Simulation summary

At the rev-vdW-DF2 level, B2NP (P-6m2) shows an average volume per atom of 12 Å³ per atom.
At the AM05 level, Pt2Si (P63/mmc) (at 20 GPa) shows an average volume per atom of 13 Å³ per atom. In experiments on Pt2Si (I4/mmm) at ambient pressure, the volume is 15.49 Å³/atom (diffraction).
At the PBEsol level, In2B2SbP3 (Fmm2) shows an average volume per atom of 19 Å³ per atom.
According to r²SCAN, In2Sc2YN5 (I4mm) has an average volume per atom of 13 Å³ per atom.
According to r2SCAN+rVV10, AgLiCl2 (R-3m) (uniaxial strain ∥ [0001]: -2%) has an average volume per atom of 19 Å³ per atom.
According to PBE, In2O (Pn-3m) has an average volume per atom of 23 Å³ per atom.
According to PET-OMat-S (machine-learned potential), dhcp Pd has an average volume per atom of 15 Å³ per atom. When Pd (Fm-3m) is measured, the volume is 14.75 Å³/atom (diffraction).
According to RPBE, PdSi (F-43m) (at p = 12 GPa) has an average volume per atom of 19 Å³ per atom. In experiments on PdSi (Pnma) at ambient pressure, the volume is 14.65 Å³/atom (diffraction).
According to SevenNet-0+D3(BJ) (machine-learned potential), SnMgN2 (R3m) (uniaxial strain ∥ [0001]: +3%) has an average volume per atom of 14 Å³ per atom.
According to EAM (force field), Al2Co5Pt (R-3m) has an average volume per atom of 12 Å³ per atom.
At the GFN1-xTB (tight binding) level, osbornite (TiN) (uniaxial strain ∥ [001]: -1%) shows an average volume per atom of 9 Å³ per atom. Measurements on unstrained TiN (Fm-3m) find a volume of 9.51 Å³/atom (diffraction).
At the PET-MAD-S 1.6 (machine-learned potential) level, Al3InSc2N6 (Amm2) shows an average volume per atom of 10 Å³ per atom.
According to PET-OMat-S (machine-learned potential), NbScSi2 (Amm2) has an average volume per atom of 17 Å³ per atom.
At the PBE level, MoW5N6 (P-6m2) (at p = 5 GPa) shows an average volume per atom of 10 Å³ per atom.
According to PBE+U, GdNi4Ga4Al4 (I4/mmm) has an average volume per atom of 15 Å³ per atom.
At the r2SCAN+SOC level, InYF6 (P4/mmm) (-0.75% equibiaxial strain in (110)) shows an average volume per atom of 19 Å³ per atom.
According to PET-MAD-S 1.6 (machine-learned potential), rocksalt AgF (Fm-3m) has an average volume per atom of 15 Å³ per atom. As measured, it has a volume of 14.89 Å³/atom (diffraction).
According to r²SCAN, TiNb4N5 (I4/mmm) (-0.5% equibiaxial strain in (100)) has an average volume per atom of 10 Å³ per atom.
According to TPSS, NaGeI3 (Pm-3m) has an average volume per atom of 40 Å³ per atom.
According to MACE-MPA-0 (machine-learned potential), LaCd2SbO6 (R-3) has an average volume per atom of 15 Å³ per atom.
According to PW91, Al3Cu2Ru5 (P2/m) (at p = 10 GPa) has an average volume per atom of 13 Å³ per atom.
At the r²SCAN level, FeBiO3 (R3m) shows an average volume per atom of 13 Å³ per atom. In the lab, FeBiO3 (R3c) shows a volume of 12.36 Å³/atom (296 K, diffraction).
At the PBEsol level, Cu2PdH2 (I4/mmm) shows an average volume per atom of 9 Å³ per atom.
At the SCAN level, Ti (Fm-3m) shows an average volume per atom of 17 Å³ per atom. Measurements on Ti (P63/mmc) find a volume of 17.66 Å³/atom (diffraction).
At the PBEsol level, MgNa2GeO4 (Pmm2) shows an average volume per atom of 10 Å³ per atom.
According to PBE, NiCo3B2 (Fmm2) (uniaxial strain ∥ [010]: -0.75%) has an average volume per atom of 9 Å³ per atom.
According to PET-OMAD-S (machine-learned potential), SnInAg (F-43m) has an average volume per atom of 25 Å³ per atom.
According to MACE-MPA-0 (machine-learned potential), ZnCd4S3Se2 (R3m) (+2.4% equibiaxial strain in (0001)) has an average volume per atom of 27 Å³ per atom.
According to PBEsol, AlYO3 (I4/mcm) (at p = 2 GPa) has an average volume per atom of 10 Å³ per atom. Measurements on AlYO3 (P63/mmc) at ambient pressure find a volume of 12.34 Å³/atom (diffraction).
At the r²SCAN level, Co6MoTa (P-6m2) (-2.25% equibiaxial strain in (0001)) shows an average volume per atom of 11 Å³ per atom.
At the PBE level, Al3Sc3In2N8 (Pm) shows an average volume per atom of 13 Å³ per atom.
At the PET-OMat-S (machine-learned potential) level, GeSiS2Se2 (C2) (+1% uniaxial strain along [001]) shows an average volume per atom of 27 Å³ per atom.